Calculated properties

## ZrGeSi$_2$O$_8$ (space group P3)
PET-OMAD-S (machine-learned potential) results
volume: 18.8 Å^3/atom

## Cu$_4$Ag$_3$Sn$_3$ (space group P3m1)
MACE-MPA-0 (machine-learned potential) results
volume: 19.4 Å^3/atom

## CoGe$_4$ (space group P3$_1$21)
r²SCAN results
volume: 16.2 Å^3/atom

## InGa$_2$Al$_4$P$_7$ (space group Imm2)
PET-OMAD-S (machine-learned potential) results
volume: 21.0 Å^3/atom

## RuCoNiAl$_3$ (space group P$\bar{3}$m1), P-3m1 order with 0% unlike pairs
SevenNet-l3i5 (machine-learned potential) results
volume: 12.4 Å^3/atom

## CaMgPH (space group P6$_3$mc)
MS-B86bl results
volume: 19.3 Å^3/atom

## B11 TiAg
GGA-PBEsol results
volume: 16.6 Å^3/atom
measured: TiAg (P4/mmm): volume 17.17 Å³/atom (diffraction)

## CoCu$_3$ (space group Cmcm), spins parallel
GGA-PBEsol results
volume: 11.1 Å^3/atom

## Lu4AsTe3 (space group Cmmm)
PET-OMAD-S (machine-learned potential) results
volume: 26.1 Å^3/atom

## TiGa$_2$ (space group Cmmm)
CHGNet 0.3.0 (machine-learned potential) results
volume: 15.9 Å^3/atom

## cesium sodium scandium chloride (space group P4/mmm), P4/mmm order with 67% unlike pairs
GGA-PBEsol results
volume: 28.5 Å^3/atom

## AuSnSb (space group F$\bar{4}$3m)
LDA results
volume: 24.8 Å^3/atom

## PbSnSeTe (space group P4mm)
GGA-PBEsol results
volume: 30.0 Å^3/atom

## CSe2 (space group P42/mnm), at 3 GPa
SCAN+rVV10 results
volume: 23.8 Å^3/atom

## TaC (space group P-62m)
rev-vdW-DF2 results
volume: 12.0 Å^3/atom
measured: TaC (Fm-3m): volume 11.04 Å³/atom (diffraction)

## B$_2$Al$_3$P$_5$ (space group R3m)
PET-OMat-S (machine-learned potential) results
volume: 17.1 Å^3/atom

## Hf2Mn (space group C2/m)
r²SCAN results
remark: doubtful: a missing or small moment may come from starting with too little spin, or none
volume: 18.0 Å^3/atom

## Pb$_2$CuO$_2$ClBr (space group I4mm)
GGA-PBEsol results
volume: 18.7 Å^3/atom

## In2O3 (space group Cmc21), +1.5% biaxial strain in the (001) plane
r²SCAN+rVV10 results
volume: 19.0 Å^3/atom
measured: unstrained In2O3 (R-3c): volume 12.61 Å³/atom (diffraction)

## PbSn$_2$ZnTe$_4$ (space group P4mm), at 4 GPa
PET-OMAD-S (machine-learned potential) results
volume: 27.5 Å^3/atom

## BeMg$_4$S$_5$ (space group R3m)
GGA-PBEsol results
volume: 20.8 Å^3/atom

## MnFe$_5$Pt$_2$ (space group Pmmm)
GGA-PBEsol results
volume: 12.6 Å^3/atom

## In$_4$BP$_4$Sb (space group Imm2)
r²SCAN results
volume: 24.1 Å^3/atom

## In$_3$PAs$_2$ (space group Pm), Pm order with 50% unlike pairs
HSE results
volume: 27.5 Å^3/atom